DFT results

r2SCAN+U gives LiYVWO6 [R3] a bulk modulus K of 124 GPa.
r2SCAN+U gives CuHoO$_{3}$ [Pbcm, No. 57] a bulk modulus K of 151 GPa.
r²SCAN gives IrBaLiF$_{6}$ [P2$_{1}$/c, No. 14] a bulk modulus K of 34 GPa.
r²SCAN predicts that Al$_{2}$CN [P-4m2, No. 115] has a bulk modulus K of 176 GPa.
r²SCAN predicts that Na3Be3GeAs2 [P-62m] has a bulk modulus K of 45 GPa.
r²SCAN predicts that AgAl2Si2As5 [C2] has a bulk modulus K of 76 GPa.
r²SCAN gives PtSnO4 [P2/m] a bulk modulus K of 80 GPa.
r²SCAN gives Rh$_{3}$BiS$_{6}$ [P-31c, No. 163] a bulk modulus K of 73 GPa.
r2SCAN+rVV10 predicts that BiCs [P2$_{1}$2$_{1}$2$_{1}$, No. 19] has a bulk modulus K of 12 GPa.
r²SCAN predicts that ordered Mg$_{0.25}$Zn$_{0.75}$Se [P-43m, No. 215] has a bulk modulus K of 61 GPa.
r2SCAN+rVV10 predicts that Mg$_{4}$NO$_{8}$H$_{5}$F$_{2}$ [P1, No. 1] has a bulk modulus K of 34 GPa.
r2SCAN+rVV10 predicts that Be$_{2}$SiAs$_{2}$Te [I-4m2, No. 119] has a bulk modulus K of 77 GPa.
r²SCAN predicts that LiGe [Cmcm, No. 63] has a bulk modulus K of 34 GPa.
r²SCAN predicts that ReNbTe [F-43m, No. 216] has a bulk modulus K of 184 GPa.
r²SCAN predicts that aluminum orthoborate [C2/c, No. 15] has a bulk modulus K of 266 GPa. Measurements on AlBO3 (R-3c) find a bulk modulus of 207.2 GPa (synchrotron powder XRD in a diamond anvil cell at room temperature).
GGA-PBEsol predicts that W$_{6}$MgO$_{12}$ [R3, No. 146] has a bulk modulus K of 122 GPa.
r²SCAN gives Pt$_{2}$ZnCaO$_{6}$ [Cmmm, No. 65] a bulk modulus K of 190 GPa.
r²SCAN gives Ga$_{3}$S$_{4}$ [P-3m1, No. 164] a bulk modulus K of 26 GPa.
r²SCAN predicts that Ga$_{7}$Zn [Pm, No. 6] has a bulk modulus K of 64 GPa.
r²SCAN gives spinel zinc silicate a bulk modulus K of 211 GPa.
r2SCAN+rVV10 predicts that SbTeSe [C2/m, No. 12] has a bulk modulus K of 26 GPa.
r2SCAN+rVV10 predicts that Se$_{5}$S [C2/c, No. 15] has a bulk modulus K of 17 GPa.
r²SCAN gives HgNa$_{2}$SiO$_{4}$ [I-4, No. 82] a bulk modulus K of 76 GPa.
r2SCAN+U predicts that ScMoB$_{2}$O$_{6}$ [R-3, No. 148] has a bulk modulus K of 184 GPa.